compound	space group	system	theory	average volume per atom [A^3/atom]	expt.
Ta₃Nb₃CN₂	P3m1	-2.25% biaxial strain in the (0001) plane	DFT-PBEsol	13.1	-
carborundum	P6₃/mmc	-	rev-vdW-DF2	14.5	SiC (24-layer polytype, R3m): volume = 10.37 Å³/atom (diffraction)
SnGeS₄	P-3m1	-	rev-vdW-DF2	21.4	-
Ru₂Ni	Fm-3m	-	revPBE	14.9	-